Ni12AlP3 (space group P4/mmm) (at 6 GPa) was studied in r2SCAN+rVV10, where its mean atomic volume equals 10.1 A^3/atom.
As₂GaIn₅Sb₄ (space group Cm) ((010) in-plane biaxial strain of +0.5%) was studied in PET-OMat-S (machine-learned potential), where its mean atomic volume equals 33.2 A^3/atom.
Within DFT (PBEsol), AuZr₄ (space group C2/m) is found to have a mean atomic volume of 21.0 A^3/atom.
Within PET-OMat-S (machine-learned potential), BaCaS₄Sr₂ (space group Cmmm) is found to have a mean atomic volume of 28.1 A^3/atom.
ilmenite-type ZnSiO3 (space group R-3) (+2.4% uniaxial strain along [0001]) was studied in DFT (r2SCAN), where its mean atomic volume equals 9.2 A^3/atom. Experimentally, unstrained ZnSiO3 (C2/c) has a volume of 11.05 Å³/atom (diffraction).
HfKO₆TiY (space group F4̄3m) was studied in PET-MAD-S 1.6 (machine-learned potential), where its mean atomic volume equals 12.5 A^3/atom.
Within CHGNet 0.3.0 (machine-learned potential), CoNb₂O₆ (space group P4₂/mnm) is found to have a mean atomic volume of 11.9 A^3/atom. When CoNb2O6 (Pbcn) is measured, the volume is 11.32 Å³/atom (diffraction).
Pt₂SSe₅V (space group P3m1) (ferromagnetic) was studied in rVV10, where its mean atomic volume equals 21.3 A^3/atom.
Within DFT (r2SCAN), CaSe₃Zr (space group Pnma) is found to have a mean atomic volume of 25.1 A^3/atom.
CoFe₂Ge (space group F4̄3m) was studied in MACE-MPA-0 (machine-learned potential), where its mean atomic volume equals 11.8 A^3/atom.
Within hybrid DFT (HSE06), BaIrLa₂ (space group R3̄m) ((0001) in-plane biaxial strain of +1%) is found to have a mean atomic volume of 42.4 A^3/atom.
Within DFT (PBEsol), ordered PtSi₀.₂₅Ge₀.₇₅ (space group Pm) ((100) in-plane biaxial strain of +1%) is found to have a mean atomic volume of 16.0 A^3/atom.